crystal	symmetry	system	observed	method	remark	result
Nb1 O4 Ta1	Pmn2₁	-	-	HSE	-	calculated band gap 0.00 eV
lead ferrotantalate (Pb₂FeTaO₆)	Pmm2	-	-	r²SCAN	not the ground state	formation energy from the elements -2.05 eV atom⁻¹
layered perovskite Sr₂VO₄	-	-	-	r2SCAN+SOC	-	DOS within ~0.2 eV of EF 0.283 states/eV per atom; maximum local spin moment 0.995 Bohr magnetons; magnitude of the largest atomic orbital magnetic moment 0.025 Bohr magnetons
Fe3 Ir1	P6₃/mmc	-1.5% equibiaxial strain in (0001)	-	vdW-DF3-opt2	-	DOS within ~0.2 eV of EF 1.195 states/eV per atom
C₂H₄Se₂	Pna2₁	-	-	rVV10	-	calculated smallest direct gap 1.507 eV
P4 Sb1 Sc5	R-3m	-	-	SevenNet-l3i5 (machine-learned potential)	-	single-crystal elastic constant C44 36.66 GPa; Hill-averaged Poisson ratio 0.340; vL (polycrystal) 5.817 km s⁻¹; S-wave velocity of the polycrystalline material 2.867 km s⁻¹; Debye characteristic temperature from elastic data 353.5 K
molybdenum diphosphide (MoP₂)	Cmc2₁	+0.8% equibiaxial strain in (001)	unstrained MoP2 (orthorhombic Cmc21): band gap 0 eV (metallic, no gap)	r²SCAN	-	calculated band gap 0.00 eV
TaNO	C2/m	+0.8% biaxial strain in the (100) plane	unstrained TaNO (C2/m): volume 13.51 Å³/atom (diffraction)	r²SCAN	-	mean atomic volume 13.6 Å³/atom
stannic sulfide (SnS₂)	R-3m	-	-	PET-MAD-S 1.6+D3(BJ) (machine-learned potential)	-	mean atomic volume 22.9 Å³/atom
Ba1 P1 Ru2 Si1	I4mm	-	-	GGA-PBEsol	without LO-TO splitting	highest-frequency Γ mode without LO–TO splitting 393 cm⁻¹
MgSn2Se3	C2/m	Imm2 order	-	r²SCAN	-	mean atomic volume 25.3 Å³/atom
carbon diselenide (CSe₂)	P4₂/mnm	pressurized to 2 GPa	-	r2SCAN+D3(BJ)	-	wavenumber of the lowest-lying optical phonon at the Brillouin zone centre (negative if imaginary) 49.92 cm⁻¹
Co4 Nb1 Pt1	F-43m	ε_biax = +3% in the (001) plane, all other strains zero	-	GGA-PBEsol	-	calculated band gap 0.00 eV
Co1 Ge2 Pt2 Ti1	P-6m2	pressurized to 9 GPa	-	BLYP	-	magnetic moment per atom 0.11 μB/atom
Co8 Mo1 Nb1 Ru4 W2	I4mm	pressurized to 7.5 GPa	-	r²SCAN	-	relative volume variation -2.398 %
Ge2 N8 Si1 Zr3	R3m	-	-	GGA-PBEsol	-	mean atomic volume 11.6 Å³/atom
Al1 Ga3 Se3 Te1	P3m1	-	-	PET-OMAD-S+D3(BJ) (machine-learned potential)	-	wavenumber of the lowest-lying optical phonon at the Brillouin zone centre (negative if imaginary) 15.86 cm⁻¹
C₁₆H₁₁BrO	P2₁/c	pressurized to 3 GPa	-	HSE06+D3	-	calculated smallest direct gap 2.499 eV; hole effective mass (harmonic mean over directions) 2.535 m₀
Bi1 Fr1 Mn1	P4/nmm	-	-	SOGGA	-	hole effective mass (harmonic mean over directions) 0.715 m₀; maximum local spin moment 3.891 Bohr magnetons; orbital magnetic moment μL of the most magnetic species 0.100 Bohr magnetons
Hg2 S1 Se2 Te2 Zn3	P1	P1 atomic arrangement with 59% mixed pairs	-	PBE0	doubtful: it includes the strain energy of another functional's geometry	energy relative to the Cm ordering with 46% unlike pairs 1.443 meV/atom
Ca4As2HBr	R3m	R3m order with 20% unlike pairs	-	HSE	-	calculated band gap 2.03 eV
Se6 Sn2 Te1	P-31m	-	-	MACE-MPA-0+D3(BJ) (machine-learned potential)	-	bulk elastic modulus 31 GPa
N2 Nb1 Ti1	P4/mmm	-	-	HSE	-	mean atomic volume 9.9 Å³/atom
Al4 Pt2 Ti1	R-3m	-	-	r²SCAN	-	a 4.276 Å; c-axis length 20.88 Å; D_calc 8.229 g/cm³; average nearest-neighbor distance 2.553 Å; minimum first-shell coordination distance d_min of Ti 2.734 Å; maximum distance from Ti to its first-shell neighbors 2.993 Å
B4N2PAs	Cm	-	-	HSE	-	calculated band gap 0.99 eV
Ge5 S3 Sn1 Te3	Cm	-	-	PET-OMat-S (machine-learned potential)	-	isotropic shear modulus μ (Hill approximation) 13.93 GPa; E_VRH 35.78 GPa; Hill-averaged Poisson ratio 0.284; vL (polycrystal) 3.026 km s⁻¹; S-wave velocity of the polycrystalline material 1.661 km s⁻¹; Debye characteristic temperature from elastic data 185.3 K
Cu3Ag2Sn	Amm2	+3.6% uniaxial strain along [100], other dimensions held	-	GGA-PBEsol	-	DOS within ~0.2 eV of EF 0.304 states/eV per atom; elastic strain energy 8.642 meV/atom; uniaxial stress (+ tensile, − compressive) 5.006 GPa
Re1 S2 Se2 W1	P3m1	-	-	rev-vdW-DF2	-	calculated band gap 0.00 eV
In3 Pd2 Y1	P6/mmm	-	-	r2SCAN+D3(BJ)	-	formation energy from the elements -0.61 eV atom⁻¹
Hf1 N2 Si1 Zr4	P-6m2	-	-	GGA-PBEsol	-	single-crystal elastic constant C33 286.4 GPa; single-crystal elastic constant C44 68.83 GPa; Hill-averaged Poisson ratio 0.295; vL (polycrystal) 5.776 km s⁻¹; S-wave velocity of the polycrystalline material 3.115 km s⁻¹; Debye characteristic temperature from elastic data 408.9 K
Al3 Cu1 Pt1	I4mm	-	-	PET-OMat-S (machine-learned potential)	-	single-crystal elastic constant C11 130.6 GPa; single-crystal elastic constant C12 132.2 GPa; single-crystal elastic constant C13 97.98 GPa; single-crystal elastic constant C33 240.9 GPa; single-crystal elastic constant C44 57.83 GPa
Al4 Co1 Ni1 Ru2	P4mm	at the lattice parameters of Ru₂PtNiAl₄	-	r²SCAN	-	bulk elastic modulus 155 GPa